Calculations on CsMgBr3 (space group P6_3/mmc) with PBE+D3 yield a volume of 33.7 Å³ per atom.
With PET-OMat-S (machine-learned potential), we obtain for Sr2CuWO6 (space group I4/m) (under an applied pressure of 10 GPa) a volume of 12.0 Å³ per atom. In experiments on Sr2CuWO6 (I4/m) at ambient pressure, the volume is 12.32 Å³/atom (diffraction).
Calculations on CuO2 (space group Fd-3m) with PBE yield a volume of 11.8 Å³ per atom. When CuO2 (Fmmm) is measured, the volume is 18.93 Å³/atom (diffraction).
With PBEsol, we obtain for TiCu (space group P-6m2) a volume of 13.8 Å³ per atom. When TiCu (P4/mmm) is measured, the volume is 14.08 Å³/atom (diffraction).
With r²SCAN, we obtain for TiVO3 (space group R3c) (remark: doubtful) a volume of 10.3 Å³ per atom.
With MS2, we obtain for Pt (space group Fm-3m) a volume of 14.9 Å³ per atom. Experiment gives it a volume of 15.09 Å³/atom (diffraction).
Calculations on Cu2OSe (space group P-4m2) with PET-OMat-S (machine-learned potential) yield a volume of 15.4 Å³ per atom.
With PBE, we obtain for Cd2ZnTe3 (space group I-4m2) (-2% (001) biaxial strain) a volume of 33.0 Å³ per atom.
Calculations on CsMnP (space group P4/nmm) (spins alternating (110) planes) with PBE yield a volume of 36.3 Å³ per atom. Measurements on CsMnP (P4/nmm) find a volume of 26.67 Å³/atom (diffraction).
Calculations on Cu7In3 (space group C2) with PBE yield a volume of 15.0 Å³ per atom. In the lab, Cu7In3 (P-1) shows a volume of 14.67 Å³/atom (diffraction).
With PBEsol, we obtain for MgZnTe2 (space group P3m1) (+0.8% (0001) biaxial strain) a volume of 30.9 Å³ per atom.
Calculations on GeSi3 (space group R3m) (+1.5% biaxial strain in the (0001) plane) with Tersoff (force field) yield a volume of 21.1 Å³ per atom.
With r²SCAN, we obtain for 24R-SiC (space group R3m) a volume of 10.3 Å³ per atom. In the lab, it shows a volume of 10.37 Å³/atom (24-layer polytype, diffraction).
Calculations on KRbSn2I6 (space group P4/mmm) with PET-OMat-S (machine-learned potential) yield a volume of 49.3 Å³ per atom.
Calculations on WMoTe4 (space group P-6m2) with r2SCAN+rVV10 yield a volume of 25.8 Å³ per atom.
With PET-OMat-S+D3(BJ) (machine-learned potential), we obtain for InGaSeTe (space group R3m) (+2.4% biaxial strain in the (0001) plane) a volume of 30.4 Å³ per atom.
Calculations on WZrSe4 (space group P-6m2) with optB88-vdW yield a volume of 23.9 Å³ per atom.
Calculations on Sc2TiNbAg4 (space group Pmm2) with r²SCAN yield a volume of 18.5 Å³ per atom.
Calculations on Y5AlN6 (space group P-6m2) with PBEsol yield a volume of 15.8 Å³ per atom.
With PBE, we obtain for AgBF4 (space group Cmcm) a volume of 14.6 Å³ per atom. In the lab, AgBF4 (Pnma) shows a volume of 12.09 Å³/atom (diffraction).
With BLYP, we obtain for CuAl3 (space group I4/mmm) a volume of 15.9 Å³ per atom.
Calculations on SnGa (space group P6_3mc) with r2SCAN+SOC yield a volume of 28.4 Å³ per atom.
With PBEsol, we obtain for cubic PbTiO3 (space group Pm-3m) a volume of 12.0 Å³ per atom. Experimentally, PbTiO3 (P4mm) has a volume of 12.63 Å³/atom (diffraction).
Calculations on Sc2InGa3N6 (space group Pm) (+2% (001) biaxial strain) with PET-OMAD-S (machine-learned potential) yield a volume of 10.9 Å³ per atom.
Calculations on WTaSi2 (space group Pmc21) with MACE-MPA-0 (machine-learned potential) yield a volume of 14.7 Å³ per atom.
With PBEsol, we obtain for Zr2MoN3 (space group I4/mmm) a volume of 11.2 Å³ per atom.
Calculations on bcc Ta with PBE yield a volume of 18.3 Å³ per atom. Experimentally, Ta (Im-3m) has a volume of 18.01 Å³/atom (diffraction).
Calculations on Pd2Ni2GeSi3 (space group Pm) with r²SCAN yield a volume of 13.8 Å³ per atom.
With PBEsol, we obtain for MgCrSi (space group C2) a volume of 15.5 Å³ per atom.
Calculations on Ir2Au2Ga3Al3 (space group Pm) with LDA yield a volume of 16.1 Å³ per atom.
With PBE, we obtain for Mg15V11InPb2 (space group Cm) a volume of 19.3 Å³ per atom.
With PBEsol, we obtain for Ni3Pb2S2 (space group R-3m) (-1.5% (0001) biaxial strain) a volume of 16.9 Å³ per atom. Experimentally, unstrained Ni3Pb2S2 (R-3m) has a volume of 17.51 Å³/atom (diffraction).